First-principles data

Task: estimate the HSE06@PBE result for orthorhombic In2BSbAs2 (space group Imm2) (-1.5% biaxial strain in the (001) plane).
Answer: theoretical Eg (direct) 0.790 eV

Task: estimate the PBE result for hexagonal WP (tungsten phosphide) (space group P63mc).
Answer: atomic volume 16.4 Å^3/atom
As measured, WP (Pnma) has a volume of 14.39 Å³/atom (diffraction).

Q: What does revPBE give for cubic Sr2HfPbO6 (space group Fm-3m)?
A: The electron band mass is 0.31 m_0.

Q: What does PBE give for rhombohedral Mn3CoSi4 (space group R3) (-1% uniaxial strain along [0001])?
A: The theoretical E_gap is 0.00 eV.

Task: estimate the PET-MAD-S 1.6 (machine-learned potential) result for hexagonal Pd2Na (space group P63/mmc).
Answer: atomic volume 17.7 Å^3/atom

Task: estimate the SevenNet-0 (machine-learned potential) result for rhombohedral ordered In0.6Ga0.4P0.6As0.4 (space group R3m) (at 1 GPa).
Answer: lowest Γ-point phonon frequency excluding acoustic modes (imaginary reported as negative) 36.91 cm-1

Task: estimate the PBEsol result for a 2D form of SnO (tin monoxide) (-1.6% biaxial strain in its plane).
Answer: ionization potential (IP) 5.42 eV

Task: estimate the PBEsol result for rhombohedral ordered PtGe0.25Si0.75 (space group R3m).
Answer: D(E) averaged from about 0.2 eV below to about 0.2 eV above EF 0.233 states/eV per atom

Task: estimate the r2SCAN result for Hf2NbTi5Si8 (space group Pmm2) (+1.2% biaxial strain in the (010) plane).
Answer: atomic volume 15.8 Å^3/atom

Task: estimate the PBE+D3 result for monoclinic Cu2Ag5In3 (space group Pm) (at 1.5 GPa).
Answer: D(E) averaged from about 0.2 eV below to about 0.2 eV above EF 0.326 states/eV per atom

Task: estimate the PET-MAD-S 1.6 (machine-learned potential) result for wurtzite indium arsenide (+2.25% shear strain between [1-100] and [11-20]).
Answer: strain energy per atom 1.050 meV per atom and shear stress σs 0.548 GPa

Q: What does r2SCAN give for ZrTiSe4 (space group P-4m2)?
A: The theoretical Eg (direct) is 0.353 eV.